Simulation summary

Within r2SCAN, In3Lu4Ga (P4/mmm) is found to have a density of 9.751 g/cm³, a mean distance to the nearest neighbour of 3.147 Å, a lattice constant a of 3.334 Å, a lattice constant c of 17.07 Å and a mean distance from the In site to its first shell of neighbours of 3.371 Å.

Within SevenNet-l3i5 (machine-learned potential), GaCoFeV (F-43m, #216) (under uniaxial strain of +1.6% in the [001] direction) is found to have a volume of 11.9 Å³/atom.

MoNbTi2Se8 (Cm, #8) (+1% (100) biaxial strain) was studied in rVV10, where its density of states within about 0.4 eV of the Fermi level equals 0.613 states/eV per atom, its spin polarisation near the Fermi level equals 10.37 %, its largest spin moment on one atom equals 0.437 μB, its energy relative to the unstrained cell equals 2.032 meV/atom and its mean in-plane stress, positive in tension equals 1.462 GPa.

ordered WPbS2.5Se1.5 (P3m1, #156) was studied in LDA, where its density of states within about 0.4 eV of the Fermi level equals 0.452 states/eV per atom.

ordered Hg0.5Zn0.5Se (Cm, #8) (under uniaxial strain of +0.75% in the [11-20] direction) was studied in HSE06, where its lattice constant a equals 7.299 Å, its lattice constant b equals 4.192 Å, its lattice constant c equals 7.303 Å, its density equals 6.688 g/cm³, its mean distance to the nearest neighbour equals 2.522 Å and its shortest distance from Se to its first shell of neighbours equals 2.460 Å.

Within SOGGA, Ti6C (P-31m, #162) is found to have a density of states within about 0.2 eV of the Fermi level of 0.943 states/eV per atom.

Within HSE06, α-cristobalite SiO2 (P41212, #92) (shear strain of +4.5% between the [001] and [110] directions) is found to have a computed smallest direct gap of 7.336 eV, a hole mass (harmonic mean over directions) of 1.678 m_e, an energy relative to the unstrained cell of 7.615 meV/atom and a shear stress of 3.562 GPa. In the lab, unstrained SiO2 (P42/mnm) shows an optical gap of 8.75 eV (single crystal, 290 K, optical absorption threshold).

Within rVV10, C9H7N5 (P-1, #2) (external pressure of 1.5 GPa) (remark: doubtful) is found to have a hole mass (harmonic mean over directions) of 3.296 m_e.